compound	symmetry	case	experiment	functional	remark	result
LaPd	Pnma	-	-	GGA-PBEsol	-	volume 24.5 Å³/atom
Sr$_{2}$BiNbO$_{6}$	C2/m	-	-	HSE	-	theoretical band gap 2.97 eV
scheelite lutetium orthoniobate	I4$_{1}$/a	-	-	r²SCAN	-	theoretical smallest direct gap 4.283 eV
SrLa$_{2}$SnO$_{6}$	R3	-1% biaxial strain parallel to (0001)	-	HSE	doubtful	hole mass (harmonic mean over directions) 1.780 m_e
Y$_{3}$In$_{4}$Al$_{2}$	C2/m	-	-	GGA-PBEsol	-	lowest optical phonon at the zone centre (negative if imaginary) 46.50 cm⁻¹
Sr$_{4}$CaCu	P4/mmm	-	-	PET-OMAD-S (machine-learned potential)	without LO-TO splitting	top optical phonon 130 cm-1
SiP (silicon monophosphide)	C2/m	-	SiP (Cmc21): formation enthalpy = -61.9 kJ/mol (298 K)	r2SCAN+D3(BJ)	-	energy of formation -0.17 eV/atom
Ti2Cd3	Fdd2	-	-	PET-OMat-S (machine-learned potential)	without LO-TO splitting	top optical phonon 207 cm-1
MgV2O4	R3m	-	-	PBEsol+DMFT	not the ground state	theoretical band gap 0.00 eV
MgIn$_{2}$SiN$_{4}$	I$\bar{4}$2m	-	-	BLYP	-	volume 13.9 Å³/atom
PbSi$_{7}$C$_{3}$Ge$_{5}$	R3m	pressurized to 12 GPa	-	r²SCAN	-	change in volume -9.868 %
BaSrZrTaO$_{6}$	P4/nmm	+2.25% shear deformation between [001] and [110]	-	r2SCAN+SOC	-	density of states within about 0.4 eV of the Fermi level 0.198 states/eV per atom
BClBrI	P2$_{1}$/m	-	-	LDA	-	mean electron mass 3.64 m_e
Pt$_{3}$AgCu$_{4}$	Pmm2	-3% [010] uniaxial strain	-	EAM (force field)	-	volume 13.2 Å³/atom
Ta$_{2}$Ni$_{12}$AlGa	I4/mmm	-	-	PBEsol+DMFT	-	theoretical band gap 0.00 eV
BaZnO$_{2}$ (barium zinc oxide)	P3$_{1}$21	-	a = 5.927 Å (hexagonal, distorted low-quartz type)	HSE	-	lattice constant a 5.894 Å; lattice constant c 6.734 Å; density 5.771 g/cm³; mean distance to the nearest neighbour 2.113 Å; shortest distance from Zn to its first shell of neighbours 1.935 Å; longest distance from Zn to its first shell of neighbours 2.031 Å
Fe$_{4}$CoSi$_{2}$	R$\bar{3}$m	-	-	MACE-MPA-0 (machine-learned potential)	-	lowest optical phonon at the zone centre (negative if imaginary) 132.1 cm⁻¹
PbSiO$_{3}$ (lead(II) metasilicate)	Pmmn	-	PbSiO3 (P2/c): volume = 14.79 Å³/atom (diffraction)	r2SCAN+rVV10	-	volume 13.8 Å³/atom
rock-salt HgSe	Fm-3m	-	-	LDA	-	density of states within about 0.2 eV of the Fermi level 0.497 states/eV per atom; mean Fermi velocity 7.499 10⁵ m/s; energy relative to the P63/mmc structure -50.32 meV/atom
SnGeSi3	C2/m	-	-	revTPSS	doubtful: it includes the strain energy of another functional's geometry	energy of formation 0.08 eV/atom
MgTiAu$_{4}$	Cmmm	-	-	r2SCAN+SOC	-	volume 16.9 Å³/atom
Sr$_{2}$FeNbO$_{6}$ (strontium iron niobate)	C2/m	-	-	HISS	not the ground state	volume 12.3 Å³/atom
SrCl$_{2}$ (strontium dichloride)	P6$_{3}$/mmc	-	SrCl2 (cubic, Fm-3m): formation enthalpy = -828.9 kJ/mol (298 K)	r2SCAN+D3(BJ)	-	energy of formation -2.76 eV/atom
HfVMo2N2	Amm2	-	-	HISS	-	volume 12.3 Å³/atom
LiAgScAlS$_{4}$	I$\bar{4}$	-	-	MGGAC	-	mean electron mass 1.02 m_e
cubic barium zirconium oxide	Pm$\bar{3}$m	-	-	WC	-	mean electron mass 0.47 m_e
C$_{4}$H$_{9}$NO$_{4}$Se	Pc	-0.8% biaxial strain parallel to (001)	-	HSE06+D3(BJ)	-	theoretical smallest direct gap 5.282 eV; hole mass (harmonic mean over directions) 2.169 m_e
ZrTiSe$_{2}$H$_{2}$Br$_{2}$	R3m	-1.5% biaxial strain parallel to (0001)	-	HSE06+D3	-	lattice constant a 3.425 Å; lattice constant c 41.40 Å; density 5.434 g/cm³; mean distance to the nearest neighbour 2.314 Å; shortest distance from Se to its first shell of neighbours 2.568 Å; longest distance from Se to its first shell of neighbours 2.701 Å
Fe$_{5}$PdNi$_{6}$	Cmmm	-	-	GGA-PBEsol	-	energy of formation -0.04 eV/atom
AlSc$_{2}$CSn	P4/mmm	-	-	LAK	-	energy of formation -0.51 eV/atom
KSbF$_{6}$ (potassium antimony hexafluoride)	R$\bar{3}$	-	-	N12	-	lowest optical phonon at the zone centre (negative if imaginary) 38.17 cm⁻¹; mean electronic relative permittivity 1.917; long-wavelength refractive index (mean over directions) 1.384; birefringence (extraordinary less ordinary index) 0.010
NbNiNO	P4/nmm	-	-	r²SCAN	-	density of states within about 0.2 eV of the Fermi level 0.430 states/eV per atom